DFT results

In4AlAs3Sb2 (R3m), +1.5% biaxial strain in the (0001) plane; GGA-PBEsol (remark: without LO-TO splitting); ω<sub>max</sub>(Γ): 302 1/cm
CuAl (Pm-3m), +2.4% biaxial strain in the (001) plane, other dimensions held; EAM (force field) (remark: without LO-TO splitting); ω<sub>max</sub>(Γ): 328 1/cm
tetragonal NaIn<sub>3</sub>P<sub>2</sub>Te<sub>2</sub> (P-4m2); PET-OMAD-S (machine-learned potential) (remark: without LO-TO splitting); ω<sub>max</sub>(Γ): 304 1/cm
ε-InSe, +2.4% uniaxial strain along [0001]; HSE06+D3 (remark: without LO-TO splitting); ω<sub>max</sub>(Γ): 230 1/cm [experiment: unstrained InSe (P-6m2): highest zone-centre phonon = 226 cm⁻¹ (Raman scattering)]
SeO2 (P42/mbc), -3% biaxial strain in the (001) plane, other dimensions held; r2SCAN+D3(BJ) (remark: without LO-TO splitting); ω<sub>max</sub>(Γ): 945 1/cm
orthorhombic Sr<sub>2</sub>SnO<sub>4</sub> (Cmce), -3% biaxial strain in the (100) plane, other dimensions held; GGA-PBEsol (remark: without LO-TO splitting); ω<sub>max</sub>(Γ): 798 1/cm
trigonal HgSe (P3<sub>2</sub>21), -1.5% uniaxial strain along [1-100]; GGA-PBEsol (remark: without LO-TO splitting); ω<sub>max</sub>(Γ): 211 1/cm [experiment: unstrained HgSe (F-43m): highest zone-centre phonon = 133 cm⁻¹ (90 K, Raman scattering)]
rhombohedral HfSnPtSe<sub>6</sub> (R3), -1.2% biaxial strain in the (0001) plane; PET-OMat-S+D3(BJ) (machine-learned potential) (remark: without LO-TO splitting); ω<sub>max</sub>(Γ): 229 1/cm